Calculations on SrPbTeO6 (space group P312) with GW (G0W0@PBEsol) yield a calculated largest gap near E<sub>F</sub> of 3.465 eV and a calculated ε(lowest unoccupied) − ε(highest occupied) of 3.465 eV. With HSE06, we obtain for a neutral Pb vacancy (site 3 of 6) in Pb6SnSSe6 (space group Cm) (42-atom cell) a calculated largest gap near E<sub>F</sub> of 0.685 eV and a calculated ε(lowest unoccupied) − ε(highest occupied) of 0.000 eV. As measured, CuAlSe2 (I-42d) has a band gap of 2.7 eV (chalcopyrite, direct). With GW (G0W0@r2SCAN), we obtain for chalcopyrite CuAlSe2 (space group I-42d) a calculated largest gap near E<sub>F</sub> of 1.904 eV and a calculated ε(lowest unoccupied) − ε(highest occupied) of 1.904 eV. Calculations on Pb<sub>Bi</sub> in rhombohedral BiSbTe<sub>3</sub> (space group R3m, no. 160) (14.3% Pb) with LDA yield a calculated largest gap near E<sub>F</sub> of 0.225 eV and a calculated ε(lowest unoccupied) − ε(highest occupied) of 0.000 eV. Experiment gives undoped ZnTiO3 (R-3) a band gap of 3.1 eV. With PBEsol, we obtain for a neutral O vacancy (2-fold site) in ZnTiO3 (space group P-1) (30-atom cell) a calculated largest gap near E<sub>F</sub> of 2.166 eV and a calculated ε(lowest unoccupied) − ε(highest occupied) of 2.166 eV. Calculations on neutral V<sub>Ga</sub> (site 4 of 4) in monoclinic Ga<sub>4</sub>AlP<sub>3</sub>As<sub>2</sub> (space group Cm, no. 8) (30-atom cell) with PBEsol+D3(BJ) yield a calculated largest gap near E<sub>F</sub> of 1.295 eV and a calculated ε(lowest unoccupied) − ε(highest occupied) of 0.000 eV. With DSH, we obtain for trigonal Hf<sub>2</sub>PtS<sub>6</sub> (space group P-3m1, no. 164) a calculated largest gap near E<sub>F</sub> of 1.463 eV and a calculated ε(lowest unoccupied) − ε(highest occupied) of 1.463 eV. Calculations on neutral Au<sub>i</sub> in monoclinic K<sub>4</sub>AgAuP<sub>2</sub> (space group C2/m, no. 12) (32-atom cell) with optB86b-vdW yield a calculated largest gap near E<sub>F</sub> of 0.539 eV and a calculated ε(lowest unoccupied) − ε(highest occupied) of 0.000 eV. Calculations on As<sub>Sb</sub> (next to 1 Ga and 3 In) in monoclinic In<sub>3</sub>Ga<sub>2</sub>AlSb<sub>6</sub> (space group Pm, no. 6) (1 in 12) with HSEsol yield a calculated largest gap near E<sub>F</sub> of 0.569 eV and a calculated ε(lowest unoccupied) − ε(highest occupied) of 0.569 eV. With HISS+SOC, we obtain for monoclinic KTcO<sub>3</sub> (space group P2<sub>1</sub>/m, no. 11) a calculated largest gap near E<sub>F</sub> of 3.518 eV and a calculated ε(lowest unoccupied) − ε(highest occupied) of 3.518 eV. With r2SCAN+D3(BJ)-ATM, we obtain for Ge<sub>Bi</sub> in rhombohedral BaBi<sub>2</sub>Al<sub>2</sub>O<sub>7</sub> (space group R32, no. 155) (1 in 8) a calculated largest gap near E<sub>F</sub> of 1.553 eV and a calculated ε(lowest unoccupied) − ε(highest occupied) of 1.553 eV. Calculations on tetragonal Y<sub>2</sub>O<sub>2</sub>BrI (space group P4mm, no. 99) with r2SCAN+rVV10 yield a calculated largest gap near E<sub>F</sub> of 3.953 eV and a calculated ε(lowest unoccupied) − ε(highest occupied) of 3.953 eV. In experiments on SnI2O6F2 (P21), the band gap is 4.08 eV. With HSE06+SOC, we obtain for SnI2O6F2 (space group P21) a calculated largest gap near E<sub>F</sub> of 4.903 eV and a calculated ε(lowest unoccupied) − ε(highest occupied) of 4.903 eV. With HSE06, we obtain for neutral Mg<sub>Ge</sub> in monoclinic MgAl<sub>2</sub>GeN<sub>4</sub> (space group Pm, no. 6) (32-atom cell) a calculated largest gap near E<sub>F</sub> of 2.923 eV, a calculated ε(lowest unoccupied) − ε(highest occupied) of 0.217 eV, a total spin moment m<sub>s</sub> of the cell of 2 μB and a largest on-site spin moment of 0.844 μB. Calculations on CsAgS3 (space group C2/c) with r²SCAN yield a calculated largest gap near E<sub>F</sub> of 1.517 eV and a calculated ε(lowest unoccupied) − ε(highest occupied) of 1.517 eV. Calculations on As<sub>S</sub> in tetragonal Hg<sub>3</sub>STe<sub>2</sub> (space group I-4m2, no. 119) (1 in 5) with PBE0 (remark: doubtful) yield a calculated largest gap near E<sub>F</sub> of 0.591 eV, a calculated ε(lowest unoccupied) − ε(highest occupied) of 0.591 eV and a total spin moment m<sub>s</sub> of the cell of 3 μB. When undoped In2Ge2O7 (C2/m) is measured, the band gap is 4.43 eV. Calculations on Si<sub>Ge</sub> in thortveitite-type indium germanate (25% Si) with evGW0@PBEsol yield a calculated largest gap near E<sub>F</sub> of 4.376 eV and a calculated ε(lowest unoccupied) − ε(highest occupied) of 4.376 eV. With HSE06, we obtain for triclinic MnAuO<sub>3</sub> (space group P-1, no. 2) (remark: not the ground state) a calculated largest gap near E<sub>F</sub> of 2.039 eV, a calculated ε(lowest unoccupied) − ε(highest occupied) of 2.039 eV and a largest on-site spin moment of 3.465 μB. Calculations on N<sub>O</sub> (site 3 of 3) in triclinic copper titanate (space group P-1, no. 2) (1 in 18) with N12 yield a calculated largest gap near E<sub>F</sub> of 1.305 eV and a calculated ε(lowest unoccupied) − ε(highest occupied) of 0.066 eV. Calculations on Ga<sub>Zn</sub> in rhombohedral Mg<sub>4</sub>Zn<sub>3</sub>O<sub>7</sub> (space group R3, no. 146) (1 in 6) with BEEF-vdW yield a calculated largest gap near E<sub>F</sub> of 2.171 eV and a calculated ε(lowest unoccupied) − ε(highest occupied) of 0.000 eV. Calculations on neutral K<sub>i</sub> in orthorhombic KHg<sub>2</sub>AlS<sub>4</sub> (space group I222, no. 23) (32-atom cell) with mBEEF yield a calculated largest gap near E<sub>F</sub> of 1.426 eV and a calculated ε(lowest unoccupied) − ε(highest occupied) of 0.000 eV. Calculations on Cd4Zn4Se7Te (space group Pm) with LDA yield a calculated largest gap near E<sub>F</sub> of 0.355 eV and a calculated ε(lowest unoccupied) − ε(highest occupied) of 0.355 eV. With r2SCAN0, we obtain for As<sub>N</sub> (next to 3 Ga and 1 In) in orthorhombic In<sub>4</sub>Ga<sub>3</sub>AlN<sub>8</sub> (space group Cmm2, no. 35) (1 in 16) a calculated largest gap near E<sub>F</sub> of 1.638 eV and a calculated ε(lowest unoccupied) − ε(highest occupied) of 1.638 eV. With HSE06, we obtain for neutral V<sub>Pb</sub> in a sheet of In<sub>2</sub>PbF<sub>4</sub> (28-atom cell) a calculated largest gap near E<sub>F</sub> of 1.921 eV, a calculated ε(lowest unoccupied) − ε(highest occupied) of 0.349 eV, a total spin moment m<sub>s</sub> of the cell of 0.000 μB and a largest on-site spin moment of 0.192 μB. Calculations on orthorhombic In<sub>2</sub>Al<sub>2</sub>As<sub>3</sub>Sb (space group Amm2, no. 38) with r²SCAN yield a calculated largest gap near E<sub>F</sub> of 0.322 eV and a calculated ε(lowest unoccupied) − ε(highest occupied) of 0.322 eV. With TASK, we obtain for Pb2HgS2I2 (space group C2/m) a calculated largest gap near E<sub>F</sub> of 3.032 eV and a calculated ε(lowest unoccupied) − ε(highest occupied) of 3.032 eV. Calculations on Sn<sub>Ge</sub> in cubic Sr<sub>2</sub>ZrGeO<sub>6</sub> (space group Fm-3m, no. 225) (1 in 4) with HSE06 yield a calculated largest gap near E<sub>F</sub> of 5.985 eV and a calculated ε(lowest unoccupied) − ε(highest occupied) of 5.985 eV. When Mo2Se3Te (alloy, P63/mmc) is measured, the optical gap is 1.42 eV (1 layer, photoluminescence peak). With DD-PBE0, we obtain for neutral V<sub>Se</sub> (site 1 of 3) in rhombohedral Mo<sub>2</sub>Se<sub>3</sub>Te (space group R3m, no. 160) (24-atom cell) a calculated largest gap near E<sub>F</sub> of 0.440 eV and a calculated ε(lowest unoccupied) − ε(highest occupied) of 0.440 eV. Calculations on monoclinic MgZn<sub>5</sub>S<sub>5</sub>Se (space group Cm, no. 8) with DD-r2SCANH yield a calculated largest gap near E<sub>F</sub> of 3.554 eV and a calculated ε(lowest unoccupied) − ε(highest occupied) of 3.554 eV. With DSH, we obtain for a neutral Mg vacancy in MgIn2SnO6 (space group R3) (40-atom cell) a calculated largest gap near E<sub>F</sub> of 1.518 eV, a total spin moment m<sub>s</sub> of the cell of 2 μB and a largest on-site spin moment of 0.524 μB. With HSE06, we obtain for neutral V<sub>Zn</sub> (site 3 of 5) in monoclinic MgZn<sub>5</sub>S<sub>2</sub>Se<sub>4</sub> (space group Cm, no. 8) (24-atom cell) a calculated largest gap near E<sub>F</sub> of 2.473 eV, a calculated ε(lowest unoccupied) − ε(highest occupied) of 0.000 eV, a total spin moment m<sub>s</sub> of the cell of 2 μB and a largest on-site spin moment of 0.345 μB. Calculations on La3CrAlS7 (space group P63) with r2SCANh yield a calculated largest gap near E<sub>F</sub> of 1.178 eV, a calculated ε(lowest unoccupied) − ε(highest occupied) of 0.434 eV and a largest on-site spin moment of 3.628 μB.